Simulation summary

Compound; Space group; System; Method; Remark; top zone-centre optical mode [cm^-1]; experiment
ZrGeO4; Cmmm; at 1.5 GPa; PBEsol; without LO-TO splitting; 789; ZrGeO4 (I41/a) at ambient pressure: highest zone-centre phonon 802 cm⁻¹ (powder, Raman spectroscopy)
Mg2AsI; R3m; +3% biaxial strain in the (0001) plane; PET-OMAD-S (machine-learned potential); without LO-TO splitting; 335; -
Ti2CuZnSi4; P-4m2; -; PET-OMAD-S (machine-learned potential); without LO-TO splitting; 377; -
Hf3Zr3AlPb; R-3; -; SevenNet-l3i5 (machine-learned potential); without LO-TO splitting; 215; -